With PBE, we obtain for indium gallium arsenide (InGaAs2) (space group Pmn21, No. 31) (lattice parameters set to InGaP2 values) a calculated band gap E_g of 0.54 eV. As measured, unstrained Ga0.5In0.5As (alloy, F-43m) has a band gap of 0.81 eV. Calculations on Co3RuSi8 (space group Cmmm) with GFN1-xTB (tight binding) yield a V/N of 14.4 A^3/atom. With r2SCAN, we obtain for PbCdTe2 (space group I4/mcm) (at 4.5 GPa) a ΔV/V_0 of -8.491 %. Calculations on HfSiO4 (space group R-3m, No. 166) (under biaxial strain of -1.5% in the (0001) plane) with PBE yield a V/N of 23.0 A^3/atom. Experimentally, unstrained HfSiO4 (I41/amd) has a volume of 10.73 Å³/atom (diffraction).